Simulation summary

* spinel CrCuS4Ti [Imma], biaxially strained by +0.5% in the (100) plane: r2SCAN volume 17.6 Å³/atom
* ordered Sc0.5In0.5N [P4/mmm], -1% [001] uniaxial strain: LDA volume 11.5 Å³/atom
* Cd3S4Se2Zn3 [P3m1], biaxially strained by -3% in the (0001) plane: Stillinger-Weber (force field) volume 22.2 Å³/atom
* Co2Fe3O5 [R-3m], -1% [0001] uniaxial strain: PET-OMat-S (machine-learned potential) (remark: doubtful: it relaxed to a cell whose proportions differ from the given one's by over 8%) volume 10.3 Å³/atom
* AgLuP2Zn [P3m1], +1% [0001] uniaxial strain: SevenNet-0+D3(BJ) (machine-learned potential) volume 18.4 Å³/atom
* Mo3ReS4Se4 [P3m1]: GFN1-xTB (tight binding) (remark: doubtful: it relaxed to a cell whose proportions differ from the given one's by over 8%) volume 18.7 Å³/atom
* CuAu-ordered In0.5Ga0.5Sb [P-4m2]: PBE volume 33.2 Å³/atom
* Si [Ia-3]: PBE volume 18.5 Å³/atom; vs experimental value: volume = 18.26 Å³/atom (diffraction)